According to DFT-PBEsol, SrIn<sub>2</sub>SnO<sub>6</sub> (strontium indium tin oxide) in R-3 has a bulk elastic modulus of 93 GPa.
At the PET-OMat-S (machine-learned potential) level, the Mn-Au-Ni compound MnAu<sub>9</sub>Ni<sub>2</sub> in P4/mmm shows a bulk elastic modulus of 137 GPa.
At the DFT-PBEsol level, Rb<sub>2</sub>ReF<sub>6</sub> (rubidium rhenium fluoride) in P-3m1 (lattice fixed to that of K<sub>2</sub>ReF<sub>6</sub>) shows a bulk elastic modulus of 49 GPa.
Experimentally, SrMoO4 (I41/a) has a bulk modulus of 73 GPa (from elastic constants compiled in Landolt-Börnstein). At the DFT-PBEsol level, SrMoO<sub>4</sub> (strontium molybdenum oxide) in I4<sub>1</sub>/amd shows a bulk elastic modulus of 66 GPa.
According to SevenNet-0+D3(BJ) (machine-learned potential), C<sub>8</sub>H<sub>18</sub>N<sub>2</sub>Se<sub>4</sub> in C2/m (remark: doubtful: it relaxed to a cell whose proportions differ from the given one's by over 8%) has a bulk elastic modulus of 13 GPa.
According to DFT-PBEsol, Y<sub>3</sub>ScGa<sub>4</sub>O<sub>12</sub> (yttrium scandium gallium oxide) in Pm has a bulk elastic modulus of 194 GPa.
According to SevenNet-l3i5 (machine-learned potential), ZrNb<sub>2</sub>Si<sub>3</sub>Ge<sub>3</sub> in C2 has a bulk elastic modulus of 127 GPa.
According to PET-OMat-S (machine-learned potential), SrSn<sub>2</sub>Te<sub>3</sub> (strontium tin telluride) in P-3m1 has a bulk elastic modulus of 36 GPa.
At the SevenNet-l3i5 (machine-learned potential) level, ScTi<sub>2</sub>AsO<sub>6</sub> in R3 shows a bulk elastic modulus of 97 GPa.
At the PET-OMat-S (machine-learned potential) level, Ti4Co3 in R-3 shows a bulk elastic modulus of 144 GPa.
According to rVV10, 1T-ZrSe<sub>2</sub> in P-3m1 (under 0.5 GPa pressure) has a bulk elastic modulus of 39 GPa.
According to DFT-PBEsol, YIn<sub>3</sub>AlN<sub>5</sub> (yttrium indium aluminum nitride) in R3m has a bulk elastic modulus of 137 GPa.
According to DFT-PBEsol, Mn2Fe5In in I4/mmm (on the lattice of Mn2Fe5Al) has a bulk elastic modulus of 284 GPa.
At the PET-MAD-S 1.6 (machine-learned potential) level, In<sub>8</sub>Al<sub>2</sub>P<sub>8</sub>BiSb in Pm shows a bulk elastic modulus of 60 GPa.
At the DFT-PBEsol level, the W-Co-Al compound W<sub>3</sub>Co<sub>2</sub>Al<sub>3</sub> in P-62m shows a bulk elastic modulus of 210 GPa.
According to MACE-MPA-0 (machine-learned potential), the Ru-Pt-Al compound RuPtAl in Cmcm has a bulk elastic modulus of 226 GPa.